Simulation summary

formula, space group, system, experiment, theory, remark, result
Al2NP, R3m, +2.25% shear strain between [0001] and [1-100], -, MACE-MPA-0+D3(BJ) (machine-learned potential), -, minimum optical phonon frequency ω_min at the Γ point (imaginary modes negative) 152.0 1/cm
titanium nitride (TiN), -, +2% biaxial strain in the (001) plane, -, GFN1-xTB (tight binding), -, total energy per atom referenced to zero strain 9.177 meV per atom; average in-plane stress (σxx + σyy)/2 (tensile > 0) 7.078 GPa
1T-TiSe2, P-3m1, "+1% biaxial strain in the (0001) plane, other dimensions held", -, PBE+D3(BJ), -, electronic density of states near the Fermi level (within about 0.2 eV) 0.307 states/eV per atom; average Fermi velocity 3.962 10⁵ m/s; total energy per atom referenced to zero strain 1.443 meV per atom; average in-plane stress (σxx + σyy)/2 (tensile > 0) 1.375 GPa
H2NiO2, P-3m1, -0.75% biaxial strain in the (0001) plane, "unstrained H2NiO2 (beta, brucite type, P-3m1): ordered moment 2 μB (powder, for Ni, neutron diffraction)", LDA+U, -, largest atomic spin magnetic moment 1.668 Bohr magnetons; total energy per atom referenced to zero strain 0.764 meV per atom; average in-plane stress (σxx + σyy)/2 (tensile > 0) -2.047 GPa
Sc2Nb2CN3, R-3m, -3% biaxial strain in the (0001) plane, -, GGA-PBEsol, -, V/N 11 A^3/atom
CsNbO3, R3m, -, -, GGA-PBE, -, minimum optical phonon frequency ω_min at the Γ point (imaginary modes negative) 137.9 1/cm
Sr2RuPbO6, I4/m, -, -, r²SCAN, doubtful: it includes the strain energy of another functional's geometry, enthalpy of formation -2.0 eV per atom
ordered Al0.5Sc0.5N, C2/m, -, -, PET-MAD-S 1.6+D3(BJ) (machine-learned potential), -, enthalpy of formation -1.8 eV per atom
ytterbium (Yb), Fm-3m, -, Yb (P63/mmc): volume 41.63 Å³/atom (diffraction), DFT-LDA, -, V/N 34 A^3/atom
ordered Al0.5Ga0.5P, P-4m2, on the lattice of AlGaAs2, -, DFT-LDA, -, minimum optical phonon frequency ω_min at the Γ point (imaginary modes negative) 131.5 1/cm; mean electronic dielectric constant ε∞ 10.16
stannite-type CFTSe, -, -, -, DFT-LDA, -, V/N 22 A^3/atom
HfTi2VO8, Pmmm, "+2% uniaxial strain along [001], other dimensions held", -, GGA-PBE, "doubtful: the average over energy may be far from the value at the Fermi level itself, and can even change the other way", electronic density of states near the Fermi level (within about 0.4 eV) 0.251 states/eV per atom
beta-Si3N4, P63/m, "+1.5% uniaxial strain along [0001], other dimensions held", "unstrained Si3N4 (γ, spinel, Fd-3m): band gap 5.05 eV (direct)", HSE06@PBE, -, computed direct band gap 5.818 eV
MoSSe, P-6m2, -, -, DFT-LDA, -, V/N 18 A^3/atom
BaHg, Pm-3m, -, -, GGA-PBE, -, electronic density of states near the Fermi level (within about 0.2 eV) 0.732 states/eV per atom; average Fermi velocity 6.343 10⁵ m/s; arithmetic mean of the Voigt and Reuss shear moduli 12.79 GPa; aggregate Young's modulus Y (VRH) 32.39 GPa; elastic stiffness constant C11 36.78 GPa; elastic stiffness constant C12 16.17 GPa
ZnS, P63mc, +3.38% shear strain between [1-100] and [0001], unstrained ZnS (phase not stated): electron mass 0.28 m_e (at Γ), GGA-PBE, -, electron effective mass 0.17 m_0
niningerite (magnesium sulfide), -, -, volume 17.61 Å³/atom (diffraction), GGA-PBE, -, V/N 18 A^3/atom
In3ScO6, R-3, R-3 order with 50% unlike pairs, -, SevenNet-0 (machine-learned potential), -, V/N 13 A^3/atom
heazlewoodite (trinickel disulfide), -, +3% biaxial strain in the (0001) plane, -, MACE-MPA-0 (machine-learned potential), -, total energy per atom referenced to zero strain 14.71 meV per atom; average in-plane stress (σxx + σyy)/2 (tensile > 0) 5.537 GPa
tungsten ditelluride (WTe2), -, "2D form, -0.5% biaxial strain in its plane", -, HSEsol, "doubtful: the step to a band edge, which was taken from another method's bands, may not hold here", computed direct band gap 1.810 eV
wurtzite gallium phosphide, P63mc, -, GaP (F-43m): volume 20.24 Å³/atom (diffraction), GGA-PBE, -, V/N 21 A^3/atom
MgNbPBr, Pmm2, -, -, GGA-PBEsol, -, V/N 24 A^3/atom
Zn2NCl, P3m1, -, -, PET-MAD-S 1.6+D3(BJ) (machine-learned potential), -, elastic stiffness constant C44 18.66 GPa; Poisson's ratio (Voigt–Reuss–Hill average) 0.267
Mg10GeBi, C2, -, -, r2SCAN+D3(BJ), -, computed electronic band gap 0.0 eV
ordered In0.25Sc0.25Al0.5N, Pm, -, -, PET-MAD-S 1.6 (machine-learned potential), without LO-TO splitting, ω_max(Γ) 737 1/cm
cubic calcium ruthenium trioxide, -, -, CaRuO3 (Pnma): volume 11.29 Å³/atom (diffraction), GGA-PBE, -, V/N 12 A^3/atom
HfTiVN3, C2/m, -, -, GGA-PBE, -, V/N 10 A^3/atom
sodium niobate (NaNbO3), Amm2, -3% uniaxial strain along [010], -, PET-OMat-S (machine-learned potential), -, total energy per atom referenced to zero strain 6.224 meV per atom; applied uniaxial stress (σ > 0 for tension) -5.080 GPa
body-centered cubic tantalum, -, +0.8% uniaxial strain along [110], -, r²SCAN, -, electronic density of states near the Fermi level (within about 0.2 eV) 1.262 states/eV per atom; average Fermi velocity 6.136 10⁵ m/s; total energy per atom referenced to zero strain 0.689 meV per atom; applied uniaxial stress (σ > 0 for tension) 1.523 GPa
ordered Ba0.5Sr0.5HfO3, Amm2, -, -, r²SCAN, doubtful, harmonic average of the effective mass of holes over crystal directions 1.301 m_0
Ni3Sb, Pm-3m, -, -, CHGNet 0.3.0 (machine-learned potential), -, minimum optical phonon frequency ω_min at the Γ point (imaginary modes negative) 87.99 1/cm
InAlN2, Pna21, -, -, PET-MAD-S 1.6 (machine-learned potential), -, V/N 13 A^3/atom